DFT results

Calculations on a 2D sheet of Cd2AsI (in the Cd2AsBr lattice) with HSE06 yield a calculated band gap of 0.98 eV. With PBEsol, we obtain for Al3PAsSb (P3m1) a calculated band gap of 0.51 eV. With PBEsol, we obtain for Ca2HgH6 (I4/mmm) a calculated band gap of 0.00 eV. Calculations on Si3H (P-3m1) (-2% isotropic strain within the (0001) plane) with TASK yield a calculated band gap of 1.39 eV. With HSE06, we obtain for B4PSb3 (Amm2) a calculated band gap of 1.06 eV. With PBEsol, we obtain for In2AlAs3 (I-4m2) (under uniaxial strain of -3% in the [110] direction, other dimensions fixed) a calculated band gap of 0.34 eV. With LDA, we obtain for Ga2PAs (P3m1) (in the In2PAs lattice) a calculated band gap of 0.00 eV. Experiment gives unstrained Ga2PAs (alloy, F-43m) a band gap of 2.0 eV (300 K). With PBEsol+D3(BJ), we obtain for K2SnGeCl6 (Pm) (-1.5% isotropic strain within the (100) plane) a calculated band gap of 3.03 eV.